First-principles data

According to PBEsol, ZnNi2O4 spinel (+2% isotropic strain within the (111) plane) has a V/N of 9.9 A^3/atom. According to SevenNet-0 (machine-learned potential), SnSSe (R3m) (-0.8% uniaxial strain along [1-100]) has a V/N of 26.2 A^3/atom. At the MACE-MPA-0 (machine-learned potential) level, PtCu2Al3 (Fmm2, no. 42) shows a V/N of 14.4 A^3/atom. At the r²SCAN level, Ir2Si (P6_3/mmc, no. 194) shows a V/N of 13.7 A^3/atom. According to PBE+D3(BJ), Hf4ZrS2Se8 (P3m1, no. 156) has a V/N of 23.7 A^3/atom. At the r²SCAN level, HfSiO4 (P2_1, no. 4) shows a V/N of 20.1 A^3/atom. As measured, HfSiO4 (I41/amd) has a volume of 10.73 Å³/atom (diffraction). According to PET-OMat-S (machine-learned potential), calcite-type VBO3 (-1.2% isotropic strain within the (0001) plane) has a V/N of 9.3 A^3/atom. When unstrained VBO3 (R-3c) is measured, the volume is 8.64 Å³/atom (diffraction). According to PBEsol, Sr2TiPbO6 (P4/mmm, no. 123) (under an applied pressure of 5 GPa) has a V/N of 13.0 A^3/atom.